First-principles data

[PBE] orthorhombic ordered Sc0.5In0.5N in Cmmm, no. 65: volume per atom = 12.3 A^3/atom
[PET-MAD-S 1.6 (machine-learned potential)] hexagonal TiN in P63/mmc, no. 194: volume per atom = 9.5 A^3/atom [experiment: TiN (Fm-3m): volume = 9.49 Å³/atom (diffraction)]